Simulation summary

When cubic FeGa₄ (Im3̄m, No. 229) is calculated with MACE-MPA-0 (machine-learned potential), the shear modulus (Hill average) is 63.64 GPa, the Young's modulus (Hill average) is 155.2 GPa, the elastic constant C11 is 166.7 GPa, the elastic constant C12 is 55.09 GPa, the elastic constant C44 is 69.48 GPa and the highest zone-centre vibration of the computed cell is 322.8 cm⁻¹.
We ran PET-OMat-S (machine-learned potential) on rhombohedral MnCrO₃ (R3, No. 146) and found that its shear modulus (Hill average) is 79.36 GPa, its Young's modulus (Hill average) is 206.6 GPa, its elastic constant C11 is 289.2 GPa, its elastic constant C12 is 137.7 GPa, its elastic constant C13 is 112.3 GPa and its elastic constant C33 is 263.8 GPa.
Measurements on CdS (P63mc) find a shear modulus of 15 GPa (hexagonal, 293 K, polycrystal average from single-crystal data), a Young's modulus of 42 GPa (hexagonal, 293 K, polycrystal average from single-crystal data), a C11 of 81.6 GPa (hexagonal, single crystal), a C12 of 53.3 GPa (wurtzite), a C13 of 47.3 GPa and a C33 of 93.6 GPa (hexagonal, single crystal, constant electric field). We ran MACE-MPA-0 (machine-learned potential) on wurtzite CdS (P63mc) and found that its shear modulus (Hill average) is 14.74 GPa, its Young's modulus (Hill average) is 40.33 GPa, its elastic constant C11 is 70.67 GPa, its elastic constant C12 is 44.94 GPa, its elastic constant C13 is 35.31 GPa and its elastic constant C33 is 87.73 GPa.
When tetragonal PbCuTe₂ (P4/mmm, No. 123) is calculated with MACE-MPA-0 (machine-learned potential), the shear modulus (Hill average) is 15.80 GPa, the Young's modulus (Hill average) is 42.29 GPa, the elastic constant C11 is 65.54 GPa, the elastic constant C12 is 45.09 GPa, the elastic constant C13 is 24.92 GPa and the elastic constant C33 is 71.91 GPa.
When cubic NiSnSe (P2₁3, No. 198) is calculated with MACE-MPA-0 (machine-learned potential), the shear modulus (Hill average) is 37.82 GPa, the Young's modulus (Hill average) is 99.40 GPa, the elastic constant C11 is 140.7 GPa, the elastic constant C12 is 63.33 GPa, the elastic constant C44 is 37.27 GPa and the Poisson's ratio (Hill average) is 0.314.
Experiment gives AlN (P63mc) a shear modulus of 131 GPa. Experiment gives AlN (phase not stated) a Young's modulus of 320 GPa (ceramic, density 3.0 g/cm3). We ran rVV10 on hexagonal aluminum nitride (AlN) (P6̄m2, No. 187) and found that its shear modulus (Hill average) is 47.76 GPa, its Young's modulus (Hill average) is 122.1 GPa, its elastic constant C11 is 403.1 GPa, its elastic constant C12 is 234.5 GPa and its elastic constant C13 is 21.27 GPa.
When tetragonal Eu₂SnTiO₆ (P4/mmm, No. 123) is calculated with MACE-MPA-0 (machine-learned potential), the shear modulus (Hill average) is 90.80 GPa, the Young's modulus (Hill average) is 229.9 GPa, the elastic constant C11 is 296.6 GPa, the elastic constant C12 is 94.34 GPa, the elastic constant C13 is 96.59 GPa and the elastic constant C33 is 303.9 GPa.
When tetragonal YSc₄N₅ (I4/m, No. 87) is calculated with PET-OMat-S (machine-learned potential), the shear modulus (Hill average) is 141.1 GPa, the Young's modulus (Hill average) is 336.9 GPa, the elastic constant C11 is 366.6 GPa, the elastic constant C12 is 89.42 GPa, the elastic constant C13 is 96.34 GPa and the elastic constant C33 is 352.9 GPa.
We ran PBEsol on wurtzite SiGe (P63mc) and found that its shear modulus (Hill average) is 56.03 GPa, its Young's modulus (Hill average) is 136.9 GPa, its elastic constant C11 is 166.2 GPa, its elastic constant C12 is 46.41 GPa and its elastic constant C13 is 30.54 GPa.
We ran PET-MAD-S 1.6 (machine-learned potential) on trigonal HfW₂MoN₄ (P3̄m1, No. 164) and found that its shear modulus (Hill average) is 188.9 GPa, its Young's modulus (Hill average) is 471.6 GPa, its elastic constant C11 is 484.8 GPa, its elastic constant C12 is 201.2 GPa, its elastic constant C13 is 206.4 GPa and its elastic constant C33 is 635.6 GPa.
We ran PET-OMat-S (machine-learned potential) on L10 PdPt and found that its shear modulus (Hill average) is 44.91 GPa, its Young's modulus (Hill average) is 125.5 GPa, its elastic constant C11 is 294.6 GPa, its elastic constant C12 is 142.5 GPa, its elastic constant C13 is 181.8 GPa and its elastic constant C33 is 237.8 GPa.
When TaMoN2 (Imm2) is calculated with MACE-MPA-0 (machine-learned potential), the shear modulus (Hill average) is 160.4 GPa, the Young's modulus (Hill average) is 423.6 GPa, the Poisson's ratio (Hill average) is 0.321, the longitudinal speed of sound in a polycrystal is 7.097 km/s, the transverse speed of sound in a polycrystal is 3.644 km/s and the elastic Debye temperature is 555.2 K.
When HfZr2N3 (Cmcm) is calculated with PET-OMAD-S (machine-learned potential), the shear modulus (Hill average) is 142.6 GPa, the Young's modulus (Hill average) is 359.9 GPa, the Poisson's ratio (Hill average) is 0.263, the longitudinal speed of sound in a polycrystal is 6.796 km/s, the transverse speed of sound in a polycrystal is 3.857 km/s and the elastic Debye temperature is 563.4 K.
We ran MACE-MPA-0 (machine-learned potential) on cubic Ba₂TiPbO₆ (Fm3̄m, No. 225) and found that its shear modulus (Hill average) is 72.59 GPa, its Young's modulus (Hill average) is 183.8 GPa, its elastic constant C11 is 226.8 GPa, its elastic constant C12 is 83.01 GPa, its elastic constant C44 is 73.04 GPa and its Poisson's ratio (Hill average) is 0.266.
When monoclinic TaSbO₅ (Pm, No. 6) is calculated with MACE-MPA-0 (machine-learned potential) (remark: doubtful), the shear modulus (Hill average) is 78.66 GPa, the Young's modulus (Hill average) is 206.3 GPa, the Poisson's ratio (Hill average) is 0.312, the longitudinal speed of sound in a polycrystal is 6.715 km/s, the transverse speed of sound in a polycrystal is 3.512 km/s and the elastic Debye temperature is 482.6 K.
When Pb2GaNbO6 (P4/mmm) is calculated with MACE-MPA-0 (machine-learned potential), the shear modulus (Hill average) is 73.43 GPa, the Young's modulus (Hill average) is 191.1 GPa, the elastic constant C11 is 280.0 GPa, the elastic constant C12 is 104.0 GPa, the elastic constant C13 is 110.6 GPa and the elastic constant C33 is 235.8 GPa.